Calculated properties

With HSE06 hybrid DFT, we obtain for Mg4ZnO5 (I4/m) a cell volume per atom of 9.4 Å^3/atom.
With GGA-PBEsol, we obtain for Al8P7As (P3m1) a cell volume per atom of 20.7 Å^3/atom.
With PET-OMAD-S (machine-learned potential), we obtain for LaGaSe2 (P21) a cell volume per atom of 24.2 Å^3/atom.
With r2SCAN meta-GGA, we obtain for Au2SnSSe2 (Cmc2_1) a cell volume per atom of 29.9 Å^3/atom.
With DFT-LDA, we obtain for Nb2AuC (R-3m) a cell volume per atom of 14.4 Å^3/atom.
With r2SCAN meta-GGA, we obtain for Ga2B6N5P3 (P3m1) a cell volume per atom of 9.5 Å^3/atom.
With PET-MAD-S 1.6 (machine-learned potential), we obtain for Rb2KPdCl4F2 (C2/m) a cell volume per atom of 25.6 Å^3/atom.
Calculations on SrCa3S4 (Cmmm) with r2SCAN meta-GGA yield a cell volume per atom of 24.2 Å^3/atom.
Calculations on CsTlSnCl5Br (Imm2) with SevenNet-0 (machine-learned potential) yield a cell volume per atom of 34.1 Å^3/atom.
With rVV10, we obtain for MgWS4 (C2/c) a cell volume per atom of 22.2 Å^3/atom.
With r²SCAN+D3(BJ)-ATM, we obtain for NaLiSn2Br6 (R3) a cell volume per atom of 31.1 Å^3/atom.
Calculations on Y2CrN (R-3m) with GGA-PBEsol yield a cell volume per atom of 18.8 Å^3/atom.
With GGA-PBEsol, we obtain for Be2Hg2ZnS5 (I-4m2) a cell volume per atom of 19.1 Å^3/atom.
Calculations on Na2MgHgF6 (R3) (uniaxial [1-100] strain of -1%) with PET-MAD-S 1.6 (machine-learned potential) yield a cell volume per atom of 13.2 Å^3/atom.
With SCAN, we obtain for TaRu4Al3 (P4/mmm) a cell volume per atom of 13.7 Å^3/atom.
Calculations on arsenopyrite-type FeAsTe with N12 yield a cell volume per atom of 16.8 Å^3/atom.
With MACE-MPA-0 (machine-learned potential), we obtain for CaPbTi2O6 (Pmm2) a cell volume per atom of 13.8 Å^3/atom.
Calculations on ZnIn3AsS4 (P1) with HISS yield a cell volume per atom of 25.6 Å^3/atom.
With GGA-PBEsol, we obtain for Mo3WC4 (Cm) a cell volume per atom of 10.8 Å^3/atom.
With HSE06 hybrid DFT, we obtain for La2CuAl7 (P4mm) a cell volume per atom of 20.4 Å^3/atom.
With MS1, we obtain for MgPtCu4 (F-43m) a cell volume per atom of 12.8 Å^3/atom.
With PBEsol+D3(BJ), we obtain for CSe2 (Cmce) (at 1.5 GPa) (remark: doubtful: it relaxed to a cell whose proportions differ from the given one's by over 8%) a cell volume per atom of 22.5 Å^3/atom.
With HSE06 hybrid DFT, we obtain for LaMnSi3 (I4mm) a cell volume per atom of 17.3 Å^3/atom.
With r2SCAN meta-GGA, we obtain for Hg4Zn3Se2Te5 (R3m) (ε_biax = +2.4% in the (11-20) plane) a cell volume per atom of 31.6 Å^3/atom.
Calculations on HfTi2Sn (Pmmm) with DFT-LDA yield a cell volume per atom of 18.1 Å^3/atom.
With r²SCAN50, we obtain for cubic calcium metagermanate perovskite (Pm-3m) a cell volume per atom of 10.0 Å^3/atom. In the lab, CaGeO3 (Pnma) shows a volume of 10.32 Å³/atom (diffraction).
Calculations on HfZrGe2O8 (Cm) (at p = 10 GPa) with HSE06 hybrid DFT yield a cell volume per atom of 11.6 Å^3/atom.
With r²SCAN+D3(BJ), we obtain for ZnSb2Te (R3m) a cell volume per atom of 31.0 Å^3/atom.
With PET-OMat-S+D3(BJ) (machine-learned potential), we obtain for MgHgTe2 (P-4m2) (-1% biaxial strain in the (001) plane) a cell volume per atom of 33.8 Å^3/atom.
With GGA-PBEsol, we obtain for NbIr3 (Pm-3m) (uniaxial [111] strain of +3%) a cell volume per atom of 14.9 Å^3/atom. When unstrained NbIr3 (Pm-3m) is measured, the volume is 14.75 Å³/atom (diffraction).
Calculations on Ba2Au3Ge (Pmm2) with PET-MAD-S 1.6 (machine-learned potential) yield a cell volume per atom of 28.2 Å^3/atom.
Calculations on KNaO (Cmce) with DFT-LDA yield a cell volume per atom of 18.2 Å^3/atom.